Simulation summary

Calculations on AlBr6CuHg in C2 with r2SCAN+D4 yield a magnetic moment of 0.0 Bohr magnetons per atom. Calculations on CsHgSbSe3 in Cc with r2SCAN+rVV10 yield a ΔEf of -0.6 eV per atom. Calculations on Cs2HgS2 in C2/m with r2SCAN+rVV10 yield a V/N of 42 Å^3/atom. Calculations on CuO6Y3 in P-1 with r2SCAN+rVV10 yield a V/N of 13 Å^3/atom. With HSE06, we obtain for F9RbZr2 in Pnma a calculated smallest valence-to-conduction band separation at the same k-point of 7.95 eV. With r2SCAN, we obtain for Al2IrTa in Fm-3m a calculated Eg of 0.0 eV. With r2SCAN, we obtain for NaPZn in P4/nmm a volumetric mass density of 3.54 g cm⁻³ and a decomposition energy ΔEd (compound minus competing phases) of 22 meV per atom. Calculations on AlWO4 in C2/m (gap: HSE06, wavelength: 589, thickness: 500) with r2SCAN yield a calculated EP at the smallest direct gap of 0.00 eV. Calculations on K2Si4O9 in P63/m (temperature: 300, bands: hse06, carriers: holes, doping: 19) with phonons at Γ and the response to a field (r2SCAN) yield a static permittivity entered in the AMSET transport calculation of 7.0 and an effective polar optical phonon energy ħω_po of 53 meV. With r2SCAN, we obtain for AcZnSnH in P3m1 a magnetic moment of 0.0 Bohr magnetons per atom. With r2SCAN, we obtain for post-perovskite sodium trifluorozincate an optical permittivity ε_opt of 2.19, a lowest optical phonon frequency of 71 cm-1, a maximum phonon frequency ω_max at Γ (with NAC) of 508 cm-1 and a ν(Na) for oscillation in unison with its own images of 195 cm-1. With DD-RSH-CAM, we obtain for KCaCl3 in Pm-3m a calculated minimum direct energy gap less the fundamental gap with the dielectric-dependent range-separated hybrid DD-RSH-CAM of 0.32 eV. Calculations on PbTiO3 in Cmcm with r2SCAN+rVV10 yield a V/N of 12 Å^3/atom. Experimentally, PbTiO3 (P4mm) has a volume of 12.67 Å³/atom (158 K, diffraction). With PBEsol, we obtain for K4MgMoN4 in Pban a magnetic moment of 0.0 Bohr magnetons per atom. Calculations on cubic dirubidium telluride with HSE06 yield a calculated Eg of 2.7 eV. When Rb2Te (phase not stated) is measured, the band gap is 3.3 eV. With r2SCAN, we obtain for HoIn8Na in Amm2 a volumetric mass density of 7.29 g cm⁻³ and a D(EF) of 0.379 per eV per atom. With r2SCAN, we obtain for CaGaLaO4 in Cmc21 a magnetic moment of 0.0 Bohr magnetons per atom. With PBE, we obtain for CuPb2Sc3Zr3 in P-62m a magnetic moment of 0.0 Bohr magnetons per atom. Calculations on C3Lu2Ni5 in P4/mbm with r2SCAN yield a ΔEf of -0.3 eV per atom. With r2SCAN+rVV10, we obtain for AuC6K2 in P-3m1 a V/N of 17 Å^3/atom. Calculations on AgAlS6Ti2 in P-31m with r2SCAN yield a calculated Eg of 0.2 eV. With r2SCAN, we obtain for CuLuSn in P63mc a V/N of 20 Å^3/atom. With r2SCAN+rVV10, we obtain for Na2GeAs2 in Ibam a V/N of 25 Å^3/atom. Calculations on B2 PdZr with PBE yield a magnetic moment of 0.0 Bohr magnetons per atom.